| Formula | Space group | System | Theory | Remark | Result | observed |
|---|---|---|---|---|---|---|
| tetragonal Li17Mg18Ni4 | I4/mmm | - | r2SCAN meta-GGA | - | V/N 19 Å³ per atom | - |
| Bi4UNb10TcO36 | P-1 | - | r2SCAN meta-GGA | the magnetic order is undecided | max. atomic moment 1.60 Bohr magnetons; μ_0M_s 0.05 T; lowest energy among non-FM spin configurations, referenced to FM 0.0 meV per magnetic atom | - |
| cubic Ca3N3Th | Pm-3m | - | r²SCAN+rVV10 | - | calculated density 5.15 g cm⁻³; E_hull (compound itself excluded from the hull) 45 meV/atom; cohesive energy (E_coh) 5.24 eV/atom; density of states at the Fermi level 0.06 per eV per atom | - |
| ilmenite-type MgSnO3 | R-3 | - | HSE06 hybrid DFT | or more | HSE06 minimum direct CB1–CB2 splitting near the CBM 3 eV | - |
| tetragonal BeCu2SiTe4 | I-4 | - | r²SCAN+rVV10 | - | V/N 25 Å³ per atom | - |
| Y2S3 | R-3m | - | r²SCAN+D4 | - | K0 31 GPa | - |
| orthorhombic Al2GaN3 | Cmc2_1 | - | r²SCAN+rVV10 | - | K0 209 GPa | - |
| orthorhombic BaLaNO5Ti2 | Pmc2_1 | - | HSE06 hybrid DFT | - | magnetization M 0.0 μ_B/atom | - |
| triclinic As4BaK5Li3MgNi2S4 | P-1 | - | r2SCAN meta-GGA | - | magnetization M 0.0 μ_B/atom | - |
| orthorhombic As3Ga2InTe2Zn2 | Imm2 | - | r²SCAN+rVV10 | - | K0 61 GPa | - |
| tetragonal Hf2OsSi2(100) surface | P4/mbm | - | r2SCAN meta-GGA | - | work function 4.2 eV | - |
| triclinic LiC32O4N2H33(10-1) surface | P1 | - | r²SCAN+D4 | - | specific surface energy 0.1 J/m^2 | - |
| tetragonal AlLiN4PY | I-4 | - | PBEsol, at the ground state's structure | - | predicted Ce³⁺ 5d level position below the host CBM 0.77 eV | - |
| orthorhombic AsIn4P3 | Pmn2_1 | - | r²SCAN+rVV10 | - | K0 68 GPa | - |
| Sr2NdBiO6 | P21/c | - | HSE06 hybrid DFT | 4f levels left out | theoretical band gap Eg 3.6 eV | - |
| MgPdTeO6 | P-31c | - | r2SCAN meta-GGA | - | magnetization M 0.0 μ_B/atom | - |
| rhombohedral bismuth(III) sulfide | R-3m | - | r2SCAN meta-GGA | - | shear modulus G 15 GPa; Young modulus 37 GPa | Bi2S3 (Pnma): Young's modulus = 41.5 GPa |
| Ba6Mo5O20(AsO4) | P-1 | (001) surface, on: anion | r²SCAN+U | - | ΔE_H* (anion site) -2.61 eV | - |
| Zr2Co2Ga3Al7 | I4mm | (118) surface, no spin | r2SCAN meta-GGA | - | specific surface energy 1.6 J/m^2 | - |
| Zr3Ni6Al2 | Im-3m | (211) surface, no spin | r2SCAN meta-GGA | - | specific surface energy 2.3 J/m^2 | - |
| LaThSc2Ge2 | P4/mmm | - | r2SCAN meta-GGA | - | magnetization M 0.4 μ_B/atom | - |
| cubic O3RaSn | Pm-3m | - | r2SCAN meta-GGA | - | calculated density 8.91 g cm⁻³; E_hull (compound itself excluded from the hull) -28 meV/atom; cohesive energy (E_coh) 4.98 eV/atom | - |
| orthorhombic Al2Be4O7 | C222_1 | - | r2SCAN meta-GGA | - | theoretical min. direct gap 6.97 eV | - |
| tetragonal CoFeN2 | I-42d | - | r2SCAN meta-GGA | - | formation energy from the elements 0.0 eV/atom | - |
| orthorhombic AsCs2P2 | Fmmm | - | HSE06 hybrid DFT | - | theoretical min. direct gap 1.27 eV; theoretical band gap in the presence of spin-orbit coupling 1.06 eV | - |
| K2Si2O5 | I4/m | - | r2SCAN meta-GGA | - | formation energy from the elements -2.7 eV/atom | K2Si2O5 (monoclinic, Cc): formation enthalpy = -2508.7 kJ/mol (298 K) |
| orthorhombic Cs2P2Si | Ibam | - | r2SCAN meta-GGA | - | shear modulus G 9 GPa; Young modulus 22 GPa | - |
| hexagonal CuNd3S7Si | P6_3 | - | DD-r²SCANH | 4f levels left out | theoretical band gap Eg 2.8 eV | - |
| cubic Ge7Ir3(211) surface | Im-3m | - | r2SCAN meta-GGA | - | work function 4.7 eV | - |
| triclinic AsBr4S4Sb3(100) surface | P1 | - | r²SCAN+rVV10 | - | specific surface energy 0.2 J/m^2 | - |
| 2H-molybdenum ditelluride | - | - | r²SCANh | - | V/N 27 Å³ per atom | volume = 24.96 Å³/atom (diffraction) |
| ScZr2Pd2 | I4/mmm | face: (1 0 1) | r2SCAN meta-GGA | - | weighted surface energy γ̄ (Wulff shape) 1.54 J/m^2; flatness of the equilibrium crystal shape 1.04; elongation of the Wulff shape 1; equilibrium morphology sphericity 0.93; nanoparticle formation energy (size 5 nm) -0.414 eV/atom; relative area of the {101} form in the equilibrium morphology 1 % | - |